{"compound": "InGaBAlP4", "space_group": "Pm, no. 6", "system": "-1.2% strain applied along the [001] axis", "method": "HSE06", "a-axis length [angstrom]": 6.551, "b [angstrom]": 3.774, "length of lattice vector c [angstrom]": 6.564, "mass density [g cm⁻³]": 3.759, "⟨dNN⟩ [angstrom]": 2.197, "shortest P–neighbor distance in the first coordination shell [angstrom]": 1.997}
{"compound": "Ga3P2Sb", "space_group": "I-4m2, no. 119", "method": "r²SCAN", "a-axis length [angstrom]": 4.014, "length of lattice vector c [angstrom]": 17.03, "mass density [g cm⁻³]": 4.756, "⟨dNN⟩ [angstrom]": 2.430, "shortest Sb–neighbor distance in the first coordination shell [angstrom]": 2.585, "maximum distance from Sb to its first-shell neighbors [angstrom]": 2.585}
{"compound": "L12 NbRh3", "method": "r²SCAN", "a-axis length [angstrom]": 3.866, "mass density [g cm⁻³]": 11.54, "⟨dNN⟩ [angstrom]": 2.734, "average distance between Rh and its 12 nearest neighbours [angstrom]": 2.734, "measured": "a = 3.857 Å (diffraction)"}
{"compound": "Cs2CaClI3", "space_group": "Immm, no. 71", "method": "r²SCAN", "a-axis length [angstrom]": 5.394, "b [angstrom]": 6.141, "length of lattice vector c [angstrom]": 19.67, "mass density [g cm⁻³]": 3.680, "⟨dNN⟩ [angstrom]": 3.217, "average distance between Cs and its 9 nearest neighbours [angstrom]": 4.042}
{"compound": "HfNi4Au", "space_group": "F-43m, no. 216", "method": "r²SCAN", "a-axis length [angstrom]": 6.749, "mass density [g cm⁻³]": 13.18, "⟨dNN⟩ [angstrom]": 2.518}
{"compound": "molybdenum dinitride", "space_group": "Fd-3m, no. 227", "method": "r²SCAN", "a-axis length [angstrom]": 8.474, "mass density [g cm⁻³]": 2.706, "⟨dNN⟩ [angstrom]": 1.835}
{"compound": "Li3LaSb2", "space_group": "P-3m1, no. 164", "method": "HSE06", "a-axis length [angstrom]": 4.617, "length of lattice vector c [angstrom]": 7.440, "mass density [g cm⁻³]": 4.876, "⟨dNN⟩ [angstrom]": 2.869}
{"compound": "CoCuPd8", "space_group": "Cmmm, no. 65", "system": "P = 9 GPa", "method": "r²SCAN", "a-axis length [angstrom]": 3.856, "b [angstrom]": 18.42, "length of lattice vector c [angstrom]": 3.856, "mass density [g cm⁻³]": 11.81, "⟨dNN⟩ [angstrom]": 2.626, "shortest Pd–neighbor distance in the first coordination shell [angstrom]": 2.558}
{"compound": "Na2ZnSnSeS3", "space_group": "Cm, no. 8", "method": "r²SCAN", "a-axis length [angstrom]": 7.892, "b [angstrom]": 7.787, "length of lattice vector c [angstrom]": 7.698, "mass density [g cm⁻³]": 3.279, "⟨dNN⟩ [angstrom]": 2.471, "conventional unit-cell parameter β [deg]": 119.8}
{"compound": "WNi3", "space_group": "Pm-3n", "method": "r²SCAN", "a-axis length [angstrom]": 4.549, "mass density [g cm⁻³]": 12.70, "⟨dNN⟩ [angstrom]": 2.342}
{"compound": "V2Ru3Zn", "space_group": "P4/mmm, no. 123", "system": "-0.8% strain applied along the [001] axis", "method": "r²SCAN", "a-axis length [angstrom]": 2.998, "length of lattice vector c [angstrom]": 8.891, "mass density [g cm⁻³]": 9.779, "⟨dNN⟩ [angstrom]": 2.542, "shortest Zn–neighbor distance in the first coordination shell [angstrom]": 2.640, "maximum distance from Zn to its first-shell neighbors [angstrom]": 2.998}
{"compound": "SiS2", "space_group": "P3221", "system": "at 3 GPa", "method": "r²SCAN", "a-axis length [angstrom]": 5.599, "length of lattice vector c [angstrom]": 6.708, "mass density [g cm⁻³]": 2.522, "⟨dNN⟩ [angstrom]": 2.127, "shortest S–neighbor distance in the first coordination shell [angstrom]": 2.127, "maximum distance from S to its first-shell neighbors [angstrom]": 2.130, "measured": "SiS2 (orthorhombic, Ibam) at ambient pressure: density = 2.02 g/cm³"}
{"compound": "SrRhGa", "space_group": "P4/nmm, no. 129", "system": "biaxial ε∥ = +1.5%, (001) plane", "method": "r²SCAN", "a-axis length [angstrom]": 4.464, "length of lattice vector c [angstrom]": 7.299, "mass density [g cm⁻³]": 5.942, "⟨dNN⟩ [angstrom]": 2.736, "shortest Ga–neighbor distance in the first coordination shell [angstrom]": 2.528, "maximum distance from Ga to its first-shell neighbors [angstrom]": 2.528}
{"compound": "TaInS2", "space_group": "P-6m2, no. 187", "system": "-1.2% strain applied along the [0001] axis", "method": "r²SCAN", "a-axis length [angstrom]": 3.314, "length of lattice vector c [angstrom]": 8.694, "mass density [g cm⁻³]": 7.225, "⟨dNN⟩ [angstrom]": 2.546, "shortest In–neighbor distance in the first coordination shell [angstrom]": 2.799, "maximum distance from In to its first-shell neighbors [angstrom]": 2.799}
{"compound": "LaAgGa2Al", "space_group": "I-4m2, no. 119", "method": "r²SCAN", "a-axis length [angstrom]": 4.306, "length of lattice vector c [angstrom]": 11.04, "mass density [g cm⁻³]": 6.704, "⟨dNN⟩ [angstrom]": 2.709}
{"compound": "CuGaSTe", "space_group": "I212121, no. 24", "method": "HSE06", "a-axis length [angstrom]": 5.677, "b [angstrom]": 5.775, "length of lattice vector c [angstrom]": 11.26, "mass density [g cm⁻³]": 5.269, "⟨dNN⟩ [angstrom]": 2.415, "average distance between S and its 4 nearest neighbours [angstrom]": 2.361}